Calculated properties

HSE03 predicts that Zn$_2$Cu$_4$Ge$_2$SeS$_3$Te$_4$ (Cm) has a calculated E$_g$ of 0.23 eV.
HSE06 hybrid DFT predicts that a ZnNi$_8$Co$_2$(100) slab (C2/m) (6.1 Å slab) has a calculated E$_g$ of 0.00 eV.
HISS gives Ga$_2$In$_3$P$_3$Sb$_2$ (Cm) a calculated E$_g$ of 1.00 eV.
HSE06 hybrid DFT gives ZnPd$_2$Mg (Immm) a calculated E$_g$ of 0.00 eV.
r2SCAN+rVV10 gives a two-dimensional crystal of CrInS$_3$ (Cmc2$_1$) (2-layer stack) a calculated E$_g$ of 1.34 eV.
rVV10 predicts that monoclinic VTe2 (C2/m) has a calculated E$_g$ of 0.00 eV.
HSE06 hybrid DFT predicts that VHf$_2$N$_3$ (P$\bar{3}$m1) (remark: doubtful) has a calculated E$_g$ of 0.00 eV.
HSE06 hybrid DFT predicts that a SnSr$_2$Sb$_2$(100) slab (P4/mbm) (12.3 Å slab) has a calculated E$_g$ of 0.00 eV.
BEEF-vdW gives a (010) film of La3RuSn (about 7 Å thick (on the ordered crystal's own axes)) a calculated E$_g$ of 0.00 eV.
HSE06 hybrid DFT gives a Cu$_2$Nb(100) slab (I4/mmm) (4.1 Å slab) a calculated E$_g$ of 0.00 eV.
DFT (PBEsol) gives RbLiSnCl6 (P312) a calculated E$_g$ of 2.99 eV.
HSEsol gives an Ag$_8$Sb(110) slab (I4/mmm) (12.3 Å slab) a calculated E$_g$ of 0.00 eV.
HSE06 hybrid DFT gives an Al$_2$InSb$_3$(010) slab (Cc) (6.7 Å slab) a calculated E$_g$ of 0.69 eV.
vdW-DF2 gives Sc$_5$SiSe$_2$S$_3$ (C2/m) a calculated E$_g$ of 0.00 eV.
r2SCAN+rVV10 gives the (110) surface of Ti4WRu3 (P4/mmm) (6.5 Å film) a calculated E$_g$ of 0.00 eV.
HSE06 hybrid DFT gives a NbTaSnO$_6$(010) slab (Cm) (5.8 Å slab) a calculated E$_g$ of 3.97 eV.
DFT-LDA gives a Pb$_2$SO$_4$F$_2$(001) slab (C2/c) (4.1 Å slab) a calculated E$_g$ of 4.26 eV.
HSE12s gives an AlTaZrC(10$\bar{1}$0) slab (P6$_3$mc) (5.5 Å slab) a calculated E$_g$ of 0.00 eV.
HSE06 hybrid DFT predicts that a PdYGe$_2$(001) slab (Cmcm) (4.3 Å slab) has a calculated E$_g$ of 0.00 eV.
GW (G0W0 from PBEsol) gives Cd$_6$ZnMg$_3$S$_2$Te$_8$ (P1) a calculated E$_g$ of 1.58 eV.
HSE06 hybrid DFT predicts that a RhIr$_4$(110) slab (I4/m) (8.5 Å slab) has a calculated E$_g$ of 0.00 eV.
r2SCAN meta-GGA predicts that a RhBaO$_6$I(11$\bar{2}$0) slab (P312) (7.9 Å slab) has a calculated E$_g$ of 1.11 eV.
DFT (PBEsol) gives a MgB$_4$(001) slab (Pnma) (11.1 Å slab) a calculated E$_g$ of 0.00 eV.
vdW-DF2 gives a Sc$_4$PS$_4$(110) slab (I4/m) (17.3 Å slab) a calculated E$_g$ of 0.00 eV.
HSE06 hybrid DFT predicts that an AlGaNSb(010) slab (Cc) (11.2 Å slab) has a calculated E$_g$ of 1.21 eV.
HSEsol+SOC predicts that an AuAsO$_4$(100) slab (I$\bar{4}$) (12.1 Å slab) has a calculated E$_g$ of 3.35 eV.
HSE06 hybrid DFT predicts that a MoNbTaP$_3$(010) slab (Cm) (9.8 Å slab) has a calculated E$_g$ of 0.00 eV.
HSE06 hybrid DFT predicts that a SnInCu(110) slab (F$\bar{4}$3m) (17.8 Å slab) has a calculated E$_g$ of 0.00 eV.
HSE06 hybrid DFT predicts that a Pd$_3$S(100) slab (Cmcm) (3.7 Å slab) has a calculated E$_g$ of 0.00 eV.
WC gives a Pt$_2$YSrP$_2$(11$\bar{2}$0) slab (P$\bar{3}$m1) (8.2 Å slab) a calculated E$_g$ of 0.00 eV.
r2SCAN+rVV10 gives the (010) surface of Ba2MnB2O6 (C2/m) (8.0 Å film) (remark: not the ground state) a calculated E$_g$ of 2.29 eV.
HSE06 hybrid DFT predicts that a Nb$_5$Se$_4$(101) slab (I4/m) (9.7 Å slab) has a calculated E$_g$ of 0.00 eV. Experiment gives bulk Nb5Se4 (I4/m) a band gap of 0 eV (a metal, no gap).